DFT results

crystal, space group, case, functional, result, measured
KCuZnS2, I-4m2, -, DFT-HSE06, calculated minimum direct band gap 2.51 eV, -
Li3TaS4, "P-43m, cubic", -, DFT-HSE06, calculated minimum direct band gap 4.53 eV; density ρ 2.43 g/cm³; signed distance to the hull of all other phases (positive above) 25 meV per atom, -
Ba2SrPb2O7, "Cc, monoclinic", -, DFT-r2SCAN, high-frequency dielectric constant ε∞ (r2SCAN) 5.27, -
KTaS3, "Cmc21, orthorhombic", -, a fit to the RPA's screening (on r²SCAN's bands), inverse screening radius 1.22 Å⁻¹, -
γ-NaAlO2, -, -, DFT-PBEsol, density ρ 2.71 g/cm³, "NaAlO2 (β, Pna21): density 2.74 g/cm³"
Rb2InCrCl6, "P21/c, monoclinic", -, r²SCAN+U, density ρ 3.13 g/cm³; signed distance to the hull of all other phases (positive above) 45 meV per atom, -
RbFe(SO4)2, C2/m, -, DFT-r2SCAN, density ρ 2.98 g/cm³; signed distance to the hull of all other phases (positive above) 23 meV per atom; E_coh per atom 4.51 eV per atom, -
BaPbCu2O4, "I4mm, tetragonal", -, DFT-r2SCAN, spin polarisation of the current along its most favourable direction 29 %; maximum altermagnetic spin splitting 0.31 eV; average AM spin splitting 0.076 eV; energy of the lowest non-altermagnetic order relative to the lowest altermagnetic order 0.4 meV per magnetic atom, -
Nb2W3Si3, I4/m, -, DFT-PBE, magnetic moment 0.0 μB per atom, -
Cs2Ba2V3F12, "P-3, trigonal", -, r²SCAN+U, mean atomic volume 16 A^3/atom, -
Mg2NiIrO6, "R3, rhombohedral", -, r²SCAN+U, density ρ 6.33 g/cm³; signed distance to the hull of all other phases (positive above) 49 meV per atom, -
CaY3Au6, P4/mmm, -, DFT-r2SCAN, bulk elastic modulus 90 GPa, -
YCu3Al4O12, "P-1, triclinic", -, DFT-r2SCAN, shear elastic modulus 128 GPa; Young's modulus E 324 GPa, -
Ag2Pb2O3, P-1, -, r²SCAN+rVV10, density ρ 8.76 g/cm³; signed distance to the hull of all other phases (positive above) 91 meV per atom; E_coh per atom 3.75 eV per atom, -
TiVNiAl7, "I4/mmm, tetragonal", non-spin-polarized, DFT-r2SCAN, mean atomic volume 14 A^3/atom, -
BaB2O4, R3c, -, DFT-r2SCAN, high-frequency dielectric constant ε∞ (r2SCAN) 2.69, -
Bi2SeS2, "P-3m1, trigonal", -, DFT-r2SCAN, mean atomic volume 29 A^3/atom, -
Si3O4F4, "C2, monoclinic", -, DFT-r2SCAN, mean atomic volume 15 A^3/atom, -
VOCl2, Imm2, -, r²SCAN+U, mean atomic volume 20 A^3/atom, -
Zr6CuSn, "Fm-3m, cubic", -, DFT-r2SCAN, density ρ 7.18 g/cm³; signed distance to the hull of all other phases (positive above) 52 meV per atom; E_coh per atom 5.37 eV per atom; total DOS at the Fermi energy 0.70 per eV per atom, -
Ni2Co3O8, "R-3m, rhombohedral", -, DFT-HSE06, HSE06 band gap 0.00 eV, -
GdAu2, I4/mmm, -, DFT-r2SCAN, shear elastic modulus 33 GPa; Young's modulus E 90 GPa, -
MgCrF6, "R-3, rhombohedral", -, DFT-PBE, density ρ 2.96 g/cm³; signed distance to the hull of all other phases (positive above) -38 meV per atom; E_coh per atom 4.44 eV per atom; total DOS at the Fermi energy 0.54 per eV per atom, -
C4N4Se, "Cmcm, orthorhombic", -, r²SCAN+rVV10, density ρ 1.90 g/cm³; signed distance to the hull of all other phases (positive above) 559 meV per atom; E_coh per atom 5.32 eV per atom, -
VNi2, "Cmcm, orthorhombic", -, DFT-r2SCAN, density ρ 8.31 g/cm³; signed distance to the hull of all other phases (positive above) -5 meV per atom; E_coh per atom 4.88 eV per atom; total DOS at the Fermi energy 0.72 per eV per atom, -
LiF3, "I-4m2, tetragonal", -, DFT-PBE, magnetic moment 0.0 μB per atom, -
K3Li2Be6F17, "R-3, rhombohedral", -, DFT-HSE06, calculated minimum direct band gap 8.50 eV, -
HfHg, "Pm-3m, cubic", -, DFT-r2SCAN, shear elastic modulus 42 GPa; Young's modulus E 114 GPa, -
Li2MgGeO4, "Pmn21, orthorhombic", start: r²SCAN, GW (G₀W₀@r²SCAN), calculated energy band gap 7.2 eV, "band gap 5.47 eV (orthorhombic Pmn2_1, powder, 300 K, diffuse reflectance spectroscopy)"
CaCeV2O8, "I-4m2, tetragonal", -, DFT-r2SCAN, ΔHf -3.1 eV per atom, -
Cu2ReCl6, R-3, -, DFT-HSE06, calculated energy band gap 2.1 eV, -
Ge-III, -, -, DFT-r2SCAN, mean atomic volume 21 A^3/atom, volume 20.45 Å³/atom (diffraction)